Li2Se2 (P63/mmc) / r²SCAN / theoretical minimum direct band gap 0.55 eV
zircon ScVO4 / HSE06 / theoretical minimum direct band gap 4.17 eV; vs observed: optical gap 3.49 eV (77 K, lowest band of the luminescence excitation spectrum)
RbSbF6 (R-3) / r²SCAN / theoretical minimum direct band gap 6.29 eV
NH4SiH2Cl (P-1) / HSE06 / theoretical minimum direct band gap 3.96 eV
Ra2IBrF2 (P4mm) / HSE06 / theoretical minimum direct band gap 5.50 eV
ErScO3 (R-3) / HSE06 (remark: 4f levels left out) / theoretical minimum direct band gap 6.44 eV
Ba4SbTe2F7 (P3m1) / HSE06+D3 / theoretical minimum direct band gap 1.90 eV / theoretical density 5.36 g cm⁻³
elpasolite Rb2KGaF6 / HSE06 / theoretical minimum direct band gap 8.59 eV
TaI2Cl2 (Immm) / HSE06 / theoretical minimum direct band gap 2.04 eV
NbOF3 (Cm) / HSE06 / theoretical minimum direct band gap 5.68 eV
Os2GaP (P21), non-spin-polarized / r²SCAN / theoretical minimum direct band gap 0.40 eV
InS (Cmc21) / HSE06 / theoretical minimum direct band gap 2.49 eV / theoretical density 4.07 g cm⁻³; vs observed: InS (Pnnm): density 5.18 g/cm³; InS (orthorhombic, Pnnm): smallest direct gap 2.58 eV (single crystal, 10 K, optical absorption)